Formula	Symmetry	Case	Functional	Remark	Result	measured
body-centered cubic Mo	-	-	optB88-vdW	-	N(E) within ~0.2 eV of EF 0.653 states/eV per atom; mean Fermi speed 7.718 10⁵ m/s; Voigt–Reuss–Hill shear modulus 114.2 GPa; Hill-averaged Young's modulus 299.2 GPa; single-crystal elastic constant C11 459.2 GPa; single-crystal elastic constant C12 165.3 GPa	shear modulus 125.6 GPa (bcc, polycrystal, 298 K), Young's modulus 343 GPa (bcc), C11 460 GPa (single crystal, 293 K, ultrasonic), C12 173 GPa (bcc)
Li3AsO4	Pnma	on the lattice of Li3PO4	PBE	doubtful	harmonic average of the effective mass of holes over crystal directions 4.180 m_e	-
C15 CaNi2	Fd-3m	-	PBEsol	-	V/N 14.7 Å^3/atom	-
RhCo3	R-3m	-	PBEsol	doubtful	N(E) within ~0.2 eV of EF 1.302 states/eV per atom; spin polarization near the Fermi level -39.30 %	-
WMoO6	P4/mmm	-	vdW-DF-cx	-	N(E) within ~0.2 eV of EF 0.111 states/eV per atom	-
SiO2	Pna2_1	+3% uniaxial strain along [001]	HSE06@PBE	-	theoretical minimum vertical band gap 7.303 eV	unstrained SiO2 (P42/mnm): optical gap 8.75 eV (single crystal, 290 K, optical absorption threshold)
Al2Zr2O7	C2/m	at 12 GPa	LDA	-	harmonic average of the effective mass of holes over crystal directions 1.557 m_e	-
HT-clinoenstatite MgSiO3	-	-	rigid-ion Morse (force field)	-	V/N 11.0 Å^3/atom	MgSiO3 (Pbca): volume 10.42 Å³/atom (diffraction)
NbC	Fm-3m	on the lattice of VC	r²SCAN	-	single-crystal elastic constant C44 220.4 GPa; ν_VRH 0.295; longitudinal sound speed in the polycrystalline material 11.08 km s⁻¹; transverse acoustic velocity vT in polycrystalline form 5.972 km s⁻¹; elastic-constant Debye temperature TD 956.9 K	unstrained NbC (NaCl type, Fm-3m): Debye temperature 761 K (calorimetric); unstrained NbC (fcc, Fm-3m): Poisson's ratio 0.21
hexagonal La2O2S	-	-0.75% biaxial strain in the (0001) plane	RPBE	-	theoretical E_gap 3.14 eV	-
Li4MnCo3O8	P2/m	-	PBE	-	lattice constant a 4.950 Å; cell length b 5.778 Å; c-axis lattice parameter 5.039 Å; ρ 4.720 g/cm3; avg. NN distance rNN 1.977 Å; interaxial angle β in the conventional cell 108.9 °	-
In5AlP6	Pm	-1% biaxial strain in the (001) plane	HSE06@PBE	-	theoretical E_gap 1.49 eV	-
PtIrNi2Si4	Pm	-	r²SCAN	-	theoretical E_gap 0.00 eV	-
Si5C3Ge2	I-4m2	+3.6% uniaxial strain along [001]	PET-MAD-S 1.6 (machine-learned potential)	-	V/N 13.9 Å^3/atom	-
ScAlIn2O6	R3	-3% uniaxial strain along [0001]	PBEsol	-	V/N 11.1 Å^3/atom	-
AlBAs2	P-3m1	-	rVV10	-	N(E) within ~0.2 eV of EF 0.373 states/eV per atom	-
hcp Y	P6_3/mmc	+2.4% biaxial strain in the (0001) plane	PBE	without LO-TO splitting	ω_max(Γ) 157 cm-1	-
ordered YSc0.5Ga0.5N2	R-3m	-	PET-OMat-S (machine-learned potential)	-	single-crystal elastic constant C44 66.20 GPa	-
body-centered cubic Ni	-	-	r²SCAN	-	N(E) within ~0.2 eV of EF 1.106 states/eV per atom; mean Fermi speed 3.871 10⁵ m/s; spin polarization near the Fermi level -71.95 %; maximum spin magnetic moment on a single atom 0.691 μ_B	Ni (Fm-3m): ordered moment 0.62 μB (for Ni, neutron scattering)
In4Al2N5Sb	Cm	-	PBEsol	-	N(E) within ~0.4 eV of EF 0.206 states/eV per atom	-
KCu3VS4	P-43m	-	revPBE	-	lowest optical phonon frequency at Γ (imaginary shown as negative) 65.35 cm-1	-
AuCoPtSn	F-43m	-	PBE	-	formation energy from the elements 0.07 eV atom⁻¹	-
HfWNb2O8	Cmm2	-	PBE	-	N(E) within ~0.4 eV of EF 0.424 states/eV per atom	-
RbCdSb	P4/nmm	-	PET-OMAD-S (machine-learned potential)	-	formation energy from the elements -0.39 eV atom⁻¹	-
Mn3InGaO6	Cm	-	r²SCAN	-	maximum spin magnetic moment on a single atom 4.440 μ_B	-
CsLiNiF6	F-43m	-	PBEsol	-	lowest optical phonon frequency at Γ (imaginary shown as negative) -197.5 cm-1	-
PbSi3C2Ge2	P3m1	-	LDA	doubtful: it includes the strain energy of another functional's geometry	formation energy from the elements 0.21 eV atom⁻¹	-
In4PBiSb2	Pmm2	-	PBEsol	-	formation energy from the elements -0.03 eV atom⁻¹	-
CoNi2B3	C2/m	-	PBEsol	-	N(E) within ~0.4 eV of EF 0.371 states/eV per atom; configurational energy (Amm2 ordering taken as zero) -1.836 meV/atom	-
ordered Sc0.5Al0.5N	Fd-3m	-	PBEsol	-	ρ 4.261 g/cm3; avg. NN distance rNN 2.110 Å; lattice constant a 8.542 Å	-
ordered Mg0.5Cd0.5S0.5Se0.5	P3m1	-2.4% biaxial strain in the (10-10) plane, other dimensions held	r²SCAN	-	strain energy 11.39 meV/atom; mean in-plane stress (negative in compression) -3.122 GPa	-
WCu	P4/mmm	-3% biaxial strain in the (001) plane	PET-OMAD-S (machine-learned potential)	without LO-TO splitting	ω_max(Γ) 238 cm-1	-